Computed values

Ti2VGe6 (space group C222) by PBEsol → resistivity at 300 K 20.6 μΩ cm
tetragonal V3Zn (space group P4/mmm), constrained to the V3Al lattice by r2SCAN → resistivity at 300 K 45.6 μΩ cm
CuRh2Pt (space group I4/mmm) by r2SCAN → resistivity at 300 K 12.8 μΩ cm
cubic NiCu3 (space group Pm-3m) by PBEsol → resistivity at 300 K 2.9 μΩ cm [observed: Cu0.75Ni0.25 (alloy, Fm-3m): resistivity = 30.6 μΩ cm (polycrystal, 293 K, annealed, nominal composition)]
Sr2Pt2Cd (space group Immm) by r2SCAN → resistivity at 300 K 14.8 μΩ cm
MoRh2Zn (space group I4/mmm) by PBEsol → resistivity at 300 K 22.5 μΩ cm
cubic ZrPd3 (space group Pm-3m), constrained to the TiPd3 lattice by r2SCAN → resistivity at 300 K 10.2 μΩ cm
tetragonal Hf2Sn (space group I4/mcm), constrained to the Hf2Ge lattice by r2SCAN → resistivity at 300 K 19.2 μΩ cm
L11 PdAg (space group R-3m) by PBEsol → resistivity at 300 K 2.7 μΩ cm
tetragonal GeNb2SiSb2 (space group P-4m2) by r2SCAN → resistivity at 300 K 23.8 μΩ cm
orthorhombic La2RuCuZn4 (space group Amm2) by r2SCAN → resistivity at 300 K 72.4 μΩ cm
rhombohedral YScAsTe (space group R3m) by PBEsol → resistivity at 300 K 34.2 μΩ cm
WNbCN (space group Pmma), on the lattice of TaNbCN by r2SCAN → resistivity at 300 K 19.8 μΩ cm
tetragonal SrNiGeN (space group P4/nmm) by PBEsol → resistivity at 300 K 40.2 μΩ cm
cubic W3V (space group Fm-3m) by PBEsol (remark: doubtful: two programs disagree under PBEsol) → resistivity at 300 K 4.1 μΩ cm
tetragonal SrScPd2Al (space group I-4m2) by r2SCAN → resistivity at 300 K 28.6 μΩ cm
Ti3TaZn2 (space group P-3m1) by r2SCAN (remark: doubtful) → resistivity at 300 K 117.4 μΩ cm
Hf3NbN4 (space group P-6m2) by PBEsol → resistivity at 300 K 34.0 μΩ cm
fluorite-type PtGa2 (space group Fm-3m), +1% uniaxial strain along [001] by PBEsol → resistivity at 300 K 11.3 μΩ cm [observed: unstrained PtGa2 (Fm-3m): resistivity = 19.05 μΩ cm (single crystal, 293 K, four-probe)]
tetragonal Cu5SnSb (space group P4/mmm) by PBEsol → resistivity at 300 K 8.5 μΩ cm
tetragonal Au2In3Sb (space group P-4m2) by PBEsol → resistivity at 300 K 21.7 μΩ cm
tetragonal BaPd2P2 (space group I4/mmm) by r2SCAN → resistivity at 300 K 72.3 μΩ cm
rhombohedral Sc2InS (space group R3m) by r2SCAN → resistivity at 300 K 32.7 μΩ cm
tetragonal Ni2GaAl (space group P4/mmm) by PBEsol → resistivity at 300 K 7.7 μΩ cm
hexagonal Mo6RuAlC4 (space group P-6m2), constrained to the Ti6RuAlC4 lattice by PBEsol (remark: doubtful) → resistivity at 300 K 92.5 μΩ cm
tetragonal HfIrRh2 (space group P4/mmm) by r2SCAN → resistivity at 300 K 10.1 μΩ cm
tetragonal RuCu3 (space group I4/mmm) by r2SCAN → resistivity at 300 K 26.0 μΩ cm
orthorhombic Y2PdGa (space group Amm2) by r2SCAN → resistivity at 300 K 95.6 μΩ cm
tetragonal YCuSi (space group P4/nmm) by PBEsol → resistivity at 300 K 34.0 μΩ cm
orthorhombic osmium diboride (space group Pmmn), at 1.5 GPa by PBEsol → resistivity at 300 K 24.9 μΩ cm [observed: OsB2 (orthorhombic, Pmmn) at ambient pressure: resistivity = 36 μΩ cm (ceramic, 300 K, four-probe ac resistivity)]
BaCu2Sn (space group R-3m) by PBEsol → resistivity at 300 K 31.6 μΩ cm
tetragonal BaAuInGe2 (space group I4mm), constrained to the BaAuAlGe2 lattice by PBEsol → resistivity at 300 K 14.3 μΩ cm